First-principles data

1. β-NaFeO2-type GaLiS2: vdW-DF3-opt2 atomic volume 20.0 Å^3/atom; vs experiment: volume = 19.90 Å³/atom (diffraction)
2. aragonite CaCO3 (#62): PBE0 static dielectric constant κ 10.2; vs experiment: static permittivity = 8.67 (aragonite, at 1 MHz)